brucite (Mg(OH)2) (P-3m1): calculated and measured properties

### Volume
| source | value | notes |
|---|---|---|
| measured | 8.20 Å³/atom | diffraction |
| DFT (PBE) | 8.52 Å³/atom | calculated |

### Density
| source | value | notes |
|---|---|---|
| measured | 2.4 g/cm³ | brucite, synthetic |
| measured | 2.39 g/cm³ | brucite, from specific gravity |
| measured | 2360 kg/m³, or 2.36 g/cm³ | brucite, 288 K |
| measured | 2.37 g/cm³ | brucite, 298 K |
| DFT (PBE) | 2.27 g/cm³ | calculated |

### Formation energy
| source | value | notes |
|---|---|---|
| measured | -221.9 kcal/mol, or -1.925 eV/atom | formation enthalpy, brucite, 298 K |
| measured | -924.2 kJ/mol, or -1.916 eV/atom | formation enthalpy, 298 K, crystalline |
| measured | -924.66 kJ/mol, or -1.9167 eV/atom | formation enthalpy, brucite, 298.15 K |
| DFT (PBE) | -1.723 eV/atom | calculated |

### Cohesive energy
| source | value | notes |
|---|---|---|
| measured | 2005.9 kJ/mol, or 4.1579 eV per atom | enthalpy of atomisation at 298 K |
| measured | 2007 kJ/mol, or 4.16 eV per atom | standard enthalpy of atomization |
| DFT (PBE) | 4.18 eV/atom | calculated |